DFT results

[r2SCAN+D3(BJ)] B2Al4As5P in P3m1: CBM effective mass = 0.14 mₑ
[HSE06] Sn2GeSeTe2 in P3m1: average volume per atom = 29.2 A^3/atom
[r2SCAN] CuPdCa2P2 in P-6m2, under biaxial strain of +2% in the (0001) plane, other dimensions fixed: density of electronic states g(E) within roughly 0.2 eV on either side of the Fermi level = 0.255 states/eV per atom, strain energy Es = 11.85 meV atom⁻¹, mean biaxial stress (tension positive) = 4.851 GPa
[HSE06] In2NiIr2Ti3Si in Amm2, Pm ordering, 55% unlike pairs (remark: doubtful: it includes the strain energy of another functional's geometry): relative energy E_rel (reference: Amm2 ordering) = 20.33 meV atom⁻¹
[LDA] C49 ZrSi2: calculated Eg = 0.00 eV [experiment: band gap = 0 eV (metallic, no gap)]
[PBEsol] Mg2AsP7 in P1, -3% uniaxial strain along [001]: strain energy Es = 6.000 meV atom⁻¹, uniaxial stress (tension positive) = -3.184 GPa
[HSE06] SnPb3SSe3 in I4mm: calculated Eg = 0.16 eV
[sX-LDA] TlRhVLi in F-43m: calculated smallest valence-to-conduction band gap at the same k-point = 0.661 eV
[r2SCAN+rVV10] SnTe2 in P6_3mc, (0001) plane strained biaxially by -3%: average volume per atom = 31.7 A^3/atom
[HSE06] AlNiBa2 in R3m, using the Ba2PtAl cell parameters: density of electronic states g(E) within roughly 0.2 eV on either side of the Fermi level = 0.946 states/eV per atom, Fermi-surface average of vF = 3.185 10⁵ m/s
[PBEsol] Ga3In3Sb2As4 in P3m1: single-crystal elastic constant C44 = 22.17 GPa, VRH Poisson's ratio = 0.292, calculated Vickers hardness (empirical relation) = 3.852 GPa, aggregate compressional wave velocity VP = 3.967 km s⁻¹, transverse sound velocity vt of the polycrystalline aggregate = 2.149 km s⁻¹, Debye temperature from elastic constants = 236.6 K
[r2SCAN] CdTa4C3 in P6_3/mmc: density of electronic states g(E) within roughly 0.4 eV on either side of the Fermi level = 0.269 states/eV per atom
[HSE06] TlV5 in Cmmm: bulk modulus B = 177 GPa
[LDA] PbNb5 in Cmmm: density of electronic states g(E) within roughly 0.2 eV on either side of the Fermi level = 0.867 states/eV per atom
[SG4] ordered ZnSe0.25Te0.5S0.25 in Cm, uniaxial strain ∥ [001]: +1.6%, transverse dimensions constant: CBM effective mass = 0.11 mₑ
[HSE06+D3] C18H10Cl2O2S2 in P-1, at 2 GPa: calculated Eg = 1.94 eV [experiment: C18H10Cl2O2S2 (P-1) at ambient pressure: optical gap = 2.08 eV (295 K, optical spectroscopy)]
[r2SCAN] CdPb5Se3S3 in P4/mmm: Debye temperature from elastic constants = 208.2 K
[PBEsol] Ag3CuIn2 in Amm2: cell parameter a = 4.577 angstrom, cell length b = 3.106 angstrom, c-axis lattice parameter = 14.70 angstrom, mass per unit volume = 9.804 g/cm³, mean NN distance = 2.835 angstrom
[HSE06] NiMoV2 in P4/mmm, at 6 GPa: calculated Eg = 0.00 eV
[r2SCAN] PtMnLaGe2 in I-4m2, (001) plane strained biaxially by -3%: average volume per atom = 18.9 A^3/atom
[MACE-MPA-0 (machine-learned potential)] TiMgO3 in R32, R32 ordering, 12% unlike pairs: average volume per atom = 11.2 A^3/atom [experiment: TiMgO3 (R-3): volume = 10.25 Å³/atom (diffraction)]
[HSE06] TiGeO4 in I-4, (001) plane strained biaxially by -0.75%: CBM effective mass = 2.16 mₑ
[HSE06] Ba2Cu2Te2Se in C2/m: calculated smallest valence-to-conduction band gap at the same k-point = 2.069 eV
[MS-PBEl] RbLiAuBr4 in Pmmm (remark: doubtful: it includes the strain energy of another functional's geometry): heat of formation = -0.94 eV per atom